Task: estimate the GGA-PBEsol result for MgSe [P42/mnm] (+3.38% shear strain between [001] and [110]) (remark: without LO-TO splitting).
Answer: highest Γ-point phonon frequency 310 1/cm

Task: estimate the HSE result for Ir1 Mo1 O6 Ru1 [P3m1].
Answer: formation energy from the elements -1.0 eV/atom

Task: estimate the GAM result for Cl3 Ge1 Na1 [R3c] (+1.5% equibiaxial strain in (0001)).
Answer: strain energy per atom 0.243 meV atom⁻¹ and mean in-plane normal stress in the tension-positive convention 0.239 GPa

Task: estimate the GGA-PBEsol result for Au2 Si1 Y3 [P4/mmm].
Answer: crystallographic density Dx 8.678 g/cm^3, mean nearest-neighbour (NN) spacing 3.045 Å, a-axis length 3.531 Å, c-axis length 10.57 Å and average Si-site bond length (8 nearest neighbors) 3.020 Å

Task: estimate the HSE result for chalcopyrite CuBSe2.
Answer: calculated band gap Eg 2.4 eV

Task: estimate the LDA result for Hg2 Mg2 Se3 Te1 [P-4m2] (+1.6% equibiaxial strain in (100)) (remark: doubtful: differences from other cells or methods may come from unequal k-meshes, smearings or other settings).
Answer: lowest zone-center optical phonon frequency (negative if imaginary) 18.67 1/cm

Task: estimate the HSE result for Sc3InY2N6 [Pmmm].
Answer: average volume per atom 13 Å3/atom

Task: estimate the MACE-MPA-0 (machine-learned potential) result for Al3 Cu1 Ni1 Pt1 [P3m1] (remark: without LO-TO splitting).
Answer: highest Γ-point phonon frequency 316 1/cm

Task: estimate the GGA-PBEsol result for C3 Ta2 Ti1 [Immm] (in the unit cell of HfTa2C3).
Answer: D(E) averaged from about 0.2 eV below to about 0.2 eV above EF 0.324 states/eV per atom

Q: What does r²SCAN give for Ca4 H1 I1 P2 [R-3m]?
A: The harmonic mean of the directional hole effective masses is 0.923 m0.

Task: estimate the MACE-MPA-0 (machine-learned potential) result for Lu1 O6 Y3 [P3m1].
Answer: Voigt–Reuss–Hill shear modulus 46.69 GPa, E_VRH 126.9 GPa, elastic modulus C11 254.3 GPa, elastic modulus C12 144.2 GPa, elastic modulus C13 104.1 GPa and elastic modulus C33 177.1 GPa

Task: estimate the r²SCAN result for Nb3 Sc4 Se1 [Cmmm].
Answer: lowest zone-center optical phonon frequency (negative if imaginary) -71.25 1/cm

Task: estimate the SG4 result for Ag2 Li2 S4 Ti1 [I-42m] (remark: doubtful).
Answer: electron effective mass 0.75 m0

Task: estimate the PET-OMAD-S (machine-learned potential) result for Cd1 Te7 Zn6 [R3m].
Answer: Voigt–Reuss–Hill shear modulus 21.13 GPa, E_VRH 55.18 GPa, elastic modulus C11 79.45 GPa, elastic modulus C12 32.87 GPa, elastic modulus C13 28.47 GPa and elastic modulus C33 87.24 GPa

Task: estimate the PET-OMat-S (machine-learned potential) result for AlB5N6 [P3m1].
Answer: lattice thermal conductivity (κxx + κyy + κzz)/3 at room temperature 183.2 W/m-K, κL (⊥ c, 300 K) 233.4 W/m-K, c-axis lattice thermal conductivity at room temperature 82.70 W/m-K and lattice thermal conductivity (κxx + κyy + κzz)/3 at room temperature with one isotope per element 225.8 W/m-K

Q: What does LDA give for Te [P3121] (remark: without LO-TO splitting)?
A: The highest Γ-point phonon frequency is 124 1/cm.
As measured, it has a highest zone-centre phonon of 141.2 cm⁻¹ (powder, Raman).

Task: estimate the LDA result for Pd2 V1 [Immm] (under uniaxial strain of -0.8% in the [001] direction).
Answer: D(E) averaged from about 0.2 eV below to about 0.2 eV above EF 0.848 states/eV per atom and average vF 3.946 10⁵ m/s

Task: estimate the HSE06+D3(BJ) result for P2 Si1 Sn1 [Cm].
Answer: calculated band gap Eg 0.6 eV

Task: estimate the GGA-PBEsol result for Al3 B1 In1 Sb5 [Imm2].
Answer: Voigt–Reuss–Hill shear modulus 27.96 GPa, E_VRH 72.01 GPa, VRH Poisson's ratio 0.288, Vickers hardness predicted by an empirical model 4.222 GPa, polycrystalline longitudinal elastic wave velocity vl 4.383 km s⁻¹ and transverse sound velocity vt of the polycrystalline aggregate 2.393 km s⁻¹

Task: estimate the HSE result for BaSr2Tl3S3Cl3 [Cm] (-2% biaxial strain in the (001) plane).
Answer: calculated band gap Eg 3.6 eV

Task: estimate the GGA-PBEsol result for C1 N5 Ta5 Ti1 [P3m1].
Answer: average volume per atom 11 Å3/atom

Q: What does GGA-PBEsol give for Al4SbBi3 [P-43m]?
A: The formation energy from the elements is 0.1 eV/atom.

Task: estimate the r²SCAN result for N1 W2 [Pmmn].
Answer: D(E) averaged from about 0.2 eV below to about 0.2 eV above EF 0.311 states/eV per atom, intraband plasma frequency ωp (isotropic average) 4.416 eV and (ρλ)_avg over directions 14.25 10⁻¹⁶ Ω m²

Q: What does LDA give for Al3P2Sb [Imm2]?
A: The calculated band gap Eg is 0.6 eV.

Q: What does GGA-PBEsol give for C1 Ge1 Sn4 [Cm] (under 1.5 GPa)?
A: The calculated band gap Eg is 0.0 eV.

Q: What does GGA-PBEsol give for Pt1 Te1 Y2 [R3m]?
A: The lowest zone-center optical phonon frequency (negative if imaginary) is 88.93 1/cm.

Task: estimate the r2SCAN+SOC result for Ag2ZnGeS4 [Pc].
Answer: average volume per atom 22 Å3/atom

Task: estimate the SevenNet-0 (machine-learned potential) result for Li2Ga2SeS3 [C2].
Answer: bulk modulus B0 36 GPa

Task: estimate the HSE result for Fe4 Hf1 Ru1 [F-43m].
Answer: lowest zone-center optical phonon frequency (negative if imaginary) 143.8 1/cm

Q: What does PET-MAD-S 1.6 (machine-learned potential) give for Rb2HgF5 [P4/mmm]?
A: The average volume per atom is 21 Å3/atom.

Q: What does PET-MAD-S 1.6+D3(BJ) (machine-learned potential) give for Sc2 Se3 [P-3m1]?
A: The average volume per atom is 24 Å3/atom.

Task: estimate the r²SCAN result for Mg2AlSi [Amm2].
Answer: crystallographic density Dx 2.161 g/cm^3, mean nearest-neighbour (NN) spacing 2.618 Å, a-axis length 3.959 Å, b 4.144 Å, c-axis length 9.713 Å and average Al-site bond length (9 nearest neighbors) 2.816 Å